DFT results

monoclinic HfF₄·3H₂O (P2₁/c) by HSE06 -> computed band gap 8.3 eV
monoclinic Sr₂CaSn₈ (C2/m) by r2SCAN -> computed band gap 0.0 eV
CaMgZn2O4 (I-42m) by r2SCAN -> computed band gap 2.5 eV
orthorhombic Cs₂Rh₃S₄ (Fmmm) by r2SCAN+rVV10 -> computed band gap 0.3 eV
hexagonal TaAu₅ (P6̄2m) by HSE06 -> computed band gap 0.0 eV
monoclinic Sr₂SnTe₂S₂ (P2₁/m) by HSE06 -> computed band gap 0.9 eV
orthorhombic BaLaPtTe₃ (Cmcm) by HSE06 -> computed band gap 0.0 eV
orthorhombic TlAcCl₄ (Pnma) by r2SCAN+rVV10 -> computed band gap 4.1 eV
hexagonal close-packed Xe by r2SCAN+rVV10 -> computed band gap 6.8 eV [measured: Xe (solid, Fm-3m): band gap 9.33 eV]
FrGdCdTe3 (Cmcm) by HSE06 -> computed band gap 2.3 eV
tetragonal Au₈Ge (I4/mmm) by r2SCAN -> computed band gap 0.0 eV
monoclinic Bi₂NiMnO₆ (C2/c) by HSE06 -> computed band gap 2.2 eV
trigonal Sr₅Nb₄O₁₅ (P3̄m1) by HSE06 -> computed band gap 4.1 eV [measured: Sr5Nb4O15 (P-3c1): optical gap 4.04 eV (at an unstated temperature, from the onset of diffuse reflectance, on a powder)]
orthorhombic K₂Fe(SO₄)F₃ (Pbcn) by HSE06 -> computed band gap 4.1 eV
Bi2Ir2O7 (Fd-3m) by HSE06 -> computed band gap 0.0 eV [measured: band gap 0 eV (a metal, no gap)]
triclinic LiIn₂TiCl₆ (P1̄) by HSE06 -> computed band gap 2.5 eV